Computed values

r2SCAN meta-GGA gives the (110) surface of HgTe (F-43m) a surface energy σ of 0.15 J/m2.
rev-vdW-DF2 gives LaOI (P4/nmm, No. 129) a volume of 26.2 Å3/atom. As measured, it has a volume of 26.12 Å³/atom (diffraction).
HSE06 hybrid DFT predicts that CaBi2O6 (P-31m) has a calculated smallest direct gap of 3.08 eV, a density ρ of 6.96 g cm⁻³ and a ΔE vs. competing phases of 36 meV atom⁻¹.
HSE06 hybrid DFT gives CuHg2GaS4 (I-4, No. 82) an ω_max(Γ) in HSE06 without LO-TO splitting of 343 cm^-1, an IR intensity of the strongest mode (HSE06) of 1071 km/mol per formula unit, a HSE06 total integrated infrared absorption intensity per unit volume of 14.33 km/mol per Å³, a HSE06 intensity of the strongest IR band as a share of the total IR intensity of 42 % and a HSE06 frequency of the most intense IR mode of 231 cm^-1.
linear response in r²SCAN gives CuSe2 (Pnnm) a total EPC strength of 0.45.
r2SCAN meta-GGA predicts that HfZrN2 (R-3m, No. 166) has a current spin polarization P (majority minus minority) of 0.00 %, a lowest Drude plasma frequency in any crystal direction of 7.16 eV, a highest Drude plasma frequency along any direction of 8.18 eV, a resistivity–MFP product of 7.9 10⁻¹⁶ Ω m², a best-axis ρλ product of 7.4 10⁻¹⁶ Ω m² and a ρλ along the worst axis of 9.0 10⁻¹⁶ Ω m².
r2SCAN meta-GGA gives Pd2AgSi4 (R-3m, No. 166) an enthalpy of formation of -0.07 eV atom⁻¹.
r²SCAN+DMFT at 600 K with U = 5.8 eV, J = 1.1 eV and a fixed double counting predicts that Hf2NbMn8Al (P3m1, No. 156) (u: 5.8, j: 1.1, double counting: fixed, bands: r2scan, kelvin: 600, wavelength: 5000) has a PM-phase bandgap E_g in the DMFT calculation of optical spectra of 0.0 eV, a DMFT-calculated reflectivity R at λ = 5000 nm of 82 %, an α(5000 nm) from DMFT of 24.8 per μm, a conductivity spectral weight from 0 to 0.5 eV in DMFT, normalised to its band-theory value of 76 %, a fraction of incident solar energy absorbed by the flat metal surface in DMFT of 38.4 % and a light transmittance τ_v (metal film, thickness 10 nm, DMFT) of 20 %.